Calculated properties

Within r2SCAN, a (010) slab of Cu₂HgGeSTe₃ (Cm) (4.2 Å thick film) is found to have a calculated band gap of 0.97 eV. Se substituting for N (Se(N)) (3-fold site) in CaN₆ (Fddd) (doped with 2.08% selenium) was studied in PBEsol, where its total spin magnetic moment of the cell equals 1 μB and its largest local magnetic moment (spin contribution) equals 0.158 μB. Within PBEsol, Mg4PdBi (C2/c) is found to have a near-Fermi-level density of states (DOS, window half-width ≈ 0.4 eV) of 0.355 states/eV per atom. Sn substituting for Zn (Sn(Zn)) in stannite copper zinc germanium selenide (1/4 substitution) was studied in HSE06, where its calculated energy gap between occupied and unoccupied states equals 0.000 eV. Within r2SCAN, neutral antisite Cd on the P sublattice (Cd(P)) (next to 1 Ag, 3 Cd and 3 La) in LaAgCdP₂ (P3m1) (30-atom host supercell, chemical potentials taken from the elemental phases) is found to have an E_f of 3.10 eV. Within EV93, a neutral missing I atom (v(I)) (site 1 of 2) in NaYIn₂I₆ (R3) (30-site supercell) is found to have a calculated width of the largest electronic gap close to E_F of 1.388 eV and a calculated energy gap between occupied and unoccupied states of 0.703 eV. Within PBEsol, W substituting for Co (W(Co)) in Mn₂CoAl (F-43m) (1/8 substitution) (remark: doubtful) is found to have a total spin magnetic moment of the cell of 13.09 μB and a largest local magnetic moment (spin contribution) of 2.467 μB. A (110) slab of MnFe₃ (P4/mmm) (5.9 Å thick film) was studied in PBEsol (remark: doubtful: the cells may be in different spin or electronic states, so their differences needn't come from the stated change), where its surface energy per unit area equals 2.84 J/m^2. The (101) surface of TiRu3Al2 (P4/mmm) (11.4 Å film) was studied in HSE06, where its calculated band gap equals 0.00 eV. Within PBEsol, TaCo₈ (I4/mmm) is found to have a magnetic moment per atom of 1.09 Bohr magnetons per atom. RbCuO (I4/mmm) was studied in DD-PBE0, where its calculated width of the largest electronic gap close to E_F equals 3.754 eV and its calculated energy gap between occupied and unoccupied states equals 3.754 eV. A (101) slab of Cu₂ZnBr₄ (I-42m) (10.0 Å thick film) was studied in MACE-MPA-0 (machine-learned potential), where its surface energy per unit area equals 0.04 J/m^2. Within HSE06, Zr substituting for Mo (Zr(Mo)) in MoAl₅ (R-3c) (1/8 substitution) is found to have a near-Fermi-level density of states (DOS, window half-width ≈ 0.4 eV) of 0.179 states/eV per atom. Within r2SCAN, Cs substituting for Ba (Cs(Ba)) in BaCa₂Mg (C2/m) (1/8 substitution) is found to have a near-Fermi-level density of states (DOS, window half-width ≈ 0.4 eV) of 1.061 states/eV per atom. Ag substituting for Bi (Ag(Bi)) in Ba₂BiTaO₆ (R-3) (1/4 substitution) was studied in HSE06 (remark: doubtful: a hybrid seldom loses a moment, so this one has probably kept a false state from its start), where its calculated width of the largest electronic gap close to E_F equals 3.519 eV, its calculated energy gap between occupied and unoccupied states equals 0.000 eV, its total spin magnetic moment of the cell equals 0.000 μB and its largest local magnetic moment (spin contribution) equals 0.000 μB. In the lab, Ba2BiTaO6 (R-3) shows a band gap of 3.2 eV (film, 40 nm, optical absorption). Within LDA, a slab model of the (10-10) surface of Zr₆PdSe₂ (around 13 Å in thickness, indices relative to the ordered structure's axes, outermost Zr exchanged for Hf) is found to have a near-Fermi-level density of states (DOS, window half-width ≈ 0.2 eV) of 0.937 states/eV per atom.